Simulation summary

strontium gadolinium tantalate [I4/m]
functional: r²SCAN
atomic volume: 14.4 Å³/atom

Be₂CdMgTe₄ [I4̄]
functional: r²SCAN
electronic dielectric permittivity εel (r2SCAN meta-GGA): 6.65

CrO(OH) [Pmn21]
functional: r²SCAN+U+rVV10
atomic volume: 7.8 Å³/atom
experiment: volume = 7.82 Å³/atom (diffraction)

RhNaGeO₄ [Pmc2₁]
functional: the RPA on the volume (on PBEsol's orbitals)
equilibrium volume V0 within the random phase approximation (RPA): 10.08 Å³/atom

CaNi(SeO3)2 [C2/c]
functional: r²SCAN+U
signed distance to the hull of all other phases (positive above): 6 meV atom⁻¹

CoK₂F₆ [Fm3̄m]
functional: HSE
largest site-resolved magnetic moment: 0.92 μB
magnetisation μ0M: 0.00 T
energy of the lowest non-ferromagnetic order relative to the ferromagnetic state: 0.0 meV per magnetic atom

Cu₃SmBa₂O₆ [P4/mmm]
functional: r²SCAN
remark: 4f moments left out
net magnetization: 0.00 Bohr magnetons per atom

Mg3CuAu2In3 [P-62m]
functional: r²SCAN
formation enthalpy: -0.34 eV per atom

IrU₃Sb₄ [I4̄2d]
functional: GGA-PBE
largest site-resolved magnetic moment: 1.98 μB
magnetisation μ0M: 0.30 T
unsigned degree of spin polarisation at EF: 82 %
energy of the lowest non-ferromagnetic order relative to the ferromagnetic state: 14 meV per magnetic atom

CoNa₂N [P4/mmm]
functional: r²SCAN
net magnetization: 0.00 Bohr magnetons per atom

strontium yttrium oxide [Cmcm]
functional: r²SCAN
calculated E_gap: 3.68 eV
experiment: SrY2O4 (Pnma): band gap = 6.1 eV (vacuum-ultraviolet reflectance)

OsSi₂AsP₃ [Cmc2₁]
functional: r²SCAN
net magnetization: 0.00 Bohr magnetons per atom

GaRhMn₂ [Pmmn]
functional: r²SCAN
atomic volume: 14.2 Å³/atom

LaNiAl4 [Cmcm]
functional: GGA-PBE
density: 4.55 g/cm3
signed distance to the hull of all other phases (positive above): 17 meV atom⁻¹
cohesive energy Ec: 4.32 eV per atom
D(EF): 0.36 per eV per atom

ZnMgS₂ [Pna2₁]
functional: GGA-PBE
density: 2.95 g/cm3
signed distance to the hull of all other phases (positive above): 12 meV atom⁻¹
cohesive energy Ec: 3.30 eV per atom

CaSrSeS [P4mm]
functional: HSE
calculated min. direct gap: 3.05 eV

NaLi3(SO4)2 [C2/m]
functional: HSE
atomic volume: 10.6 Å³/atom

Li₃SF [Pm3̄m]
functional: r²SCAN
net magnetization: 0.00 Bohr magnetons per atom

TiClF₂ [Cm]
functional: r²SCAN+U
remark: the magnetic order is undecided
net magnetization: 0.25 Bohr magnetons per atom

ThTl₃F₇ [Cmcm]
functional: r²SCAN+rVV10
net magnetization: 0.00 Bohr magnetons per atom

actinium oxyfluoride [R3̄m]
functional: r²SCAN+rVV10
atomic volume: 17.6 Å³/atom

VMo3Ni2B4 [Pmm2]
functional: r²SCAN
bulk modulus: 306 GPa

mercury(II) chloride [Pnma]
functional: r²SCAN+rVV10
bulk modulus: 18 GPa

Ti6BiSb [Pm-3]
functional: r²SCAN
largest site-resolved magnetic moment: 0.60 μB
magnetisation μ0M: 0.41 T
unsigned degree of spin polarisation at EF: 1 %
energy of the lowest non-ferromagnetic order relative to the ferromagnetic state: 18 meV per magnetic atom